DFT results

yttrium monoaluminate (YAlO3) in R-3c by GGA-PBE -> volume 10.4 Å³/atom; vs measured: YAlO3 (P63/mmc): volume 12.34 Å³/atom (diffraction)
InBNP in P-6m2 by r2SCAN+rVV10 (remark: doubtful: it relaxed to a cell whose proportions differ from the given one's by over 8%) -> volume 18.1 Å³/atom
Al3Ir in Pmm2 by PET-OMAD-S (machine-learned potential) -> volume 14.3 Å³/atom
V2TaCN2 in Amm2, (001) in-plane biaxial strain of -2.4% by GGA-PBE -> volume 9.3 Å³/atom
Ge5Si2C in P3m1, -3% uniaxial strain along [11-20] by GGA-PBEsol -> volume 19.1 Å³/atom
HfNbO4 in P-4m2 by MACE-MPA-0 (machine-learned potential) -> volume 11.1 Å³/atom
MgCu2SnS4 in I-4, +0.75% uniaxial strain along [001] by CHGNet 0.3.0 (machine-learned potential) -> volume 21.0 Å³/atom
MnVNP in Cc, -1.6% biaxial strain in the (001) plane by DFT-LDA -> volume 10.4 Å³/atom